## PuBrF$_{2}$ (space group Cmcm, #63)
r2SCAN meta-GGA results
mean atomic volume: 19.2 Å³/atom

## Ca2Sc3Ge4 (space group Pnma)
r2SCAN meta-GGA results
mean atomic volume: 21.7 Å³/atom

## Na$_{3}$LaEr$_{2}$S$_{6}$ (space group C2/m, #12)
r2SCAN meta-GGA results
mean atomic volume: 23.3 Å³/atom

## YbCa₂SrSb₂O (space group I4mm)
r2SCAN+rVV10 results
mean atomic volume: 26.2 Å³/atom

## La$_{3}$Ni$_{4}$Sb$_{4}$ (space group Immm, #71)
r2SCAN meta-GGA results
mean atomic volume: 22.4 Å³/atom

## C$_{13}$H$_{10}$N$_{2}$O$_{6}$ (space group P$\bar{1}$, #2)
r2SCAN+rVV10 results
mean atomic volume: 9.4 Å³/atom

## Cs2PtH4 (space group P42/mnm)
r2SCAN meta-GGA results
mean atomic volume: 24.1 Å³/atom

## Sc7C2Cl10 (space group C2/m)
r2SCAN meta-GGA results
mean atomic volume: 20.4 Å³/atom

## C$_{3}$H$_{6}$KO$_{7}$P (space group P2$_{1}$2$_{1}$2$_{1}$, #19)
r2SCAN+rVV10 results
mean atomic volume: 10.6 Å³/atom
lab value: volume 11.18 Å³/atom (297 K, diffraction)

## MgCrP$_{4}$O$_{12}$ (space group C2/c, #15)
r2SCAN+U results
mean atomic volume: 12.1 Å³/atom

## Na3Ba2PaTe6 (space group C2/m)
r2SCAN+rVV10 results
mean atomic volume: 35.8 Å³/atom

## BaAu$_{10}$Al$_{2}$ (space group Fmmm, #69)
r2SCAN meta-GGA results
mean atomic volume: 19.4 Å³/atom